CsKCd2As2 in P3m1 / PET-OMat-S+D3(BJ) (machine-learned potential) (remark: without LO-TO splitting) / highest phonon wavenumber at q = 0 (without LO–TO splitting) 182 cm⁻¹
TiNi2Al5 in Cm / SevenNet-l3i5 (machine-learned potential) (remark: without LO-TO splitting) / highest phonon wavenumber at q = 0 (without LO–TO splitting) 386 cm⁻¹
MnRhCu6 in Fmmm / MACE-MPA-0 (machine-learned potential) (remark: without LO-TO splitting) / highest phonon wavenumber at q = 0 (without LO–TO splitting) 231 cm⁻¹
CrRh2S4 in Fd-3m / vdW-DF2 (remark: without LO-TO splitting) / highest phonon wavenumber at q = 0 (without LO–TO splitting) 287 cm⁻¹
Sc2Rh4CdAl in P4/mmm / DFT-HSE06 (remark: without LO-TO splitting) / highest phonon wavenumber at q = 0 (without LO–TO splitting) 331 cm⁻¹
CdHgSSe in P3m1, -1.6% biaxial strain in the (0001) plane / DFT-r2SCAN (remark: without LO-TO splitting) / highest phonon wavenumber at q = 0 (without LO–TO splitting) 255 cm⁻¹
MnAlSi in Pnma / MACE-MPA-0 (machine-learned potential) (remark: without LO-TO splitting) / highest phonon wavenumber at q = 0 (without LO–TO splitting) 442 cm⁻¹
Cd4SnO5 in I4 / MACE-MPA-0 (machine-learned potential) (remark: without LO-TO splitting) / highest phonon wavenumber at q = 0 (without LO–TO splitting) 391 cm⁻¹
Y4RhTe3 in Cmmm / SevenNet-l3i5 (machine-learned potential) (remark: without LO-TO splitting) / highest phonon wavenumber at q = 0 (without LO–TO splitting) 169 cm⁻¹
Bi2SiN2O2 in P-3m1 / DFT-PBEsol (remark: without LO-TO splitting) / highest phonon wavenumber at q = 0 (without LO–TO splitting) 1221 cm⁻¹
Ba2PrRuO6 in P4/mmm / MACE-MPA-0 (machine-learned potential) (remark: without LO-TO splitting) / highest phonon wavenumber at q = 0 (without LO–TO splitting) 733 cm⁻¹
RbBi2NbSe6 in C2/m / SevenNet-l3i5 (machine-learned potential) (remark: without LO-TO splitting) / highest phonon wavenumber at q = 0 (without LO–TO splitting) 304 cm⁻¹
Pb3ZnSe2Te2 in R-3m / SevenNet-0 (machine-learned potential) (remark: without LO-TO splitting) / highest phonon wavenumber at q = 0 (without LO–TO splitting) 146 cm⁻¹
TiNb9 in P4/mmm / GFN1-xTB (tight binding) (remark: without LO-TO splitting) / highest phonon wavenumber at q = 0 (without LO–TO splitting) 210 cm⁻¹
HfTiIn4Al6 in I-42m / DFT-PBEsol (remark: without LO-TO splitting) / highest phonon wavenumber at q = 0 (without LO–TO splitting) 298 cm⁻¹
CO2 in P42/mnm, at 2 GPa / HSE06+D3 (remark: without LO-TO splitting) / highest phonon wavenumber at q = 0 (without LO–TO splitting) 2436 cm⁻¹ [expt.: CO2 (alpha-CO2 (cubic), Pa-3): highest zone-centre phonon = 2344 cm⁻¹ (film, 65 K, infrared transmission spectroscopy)]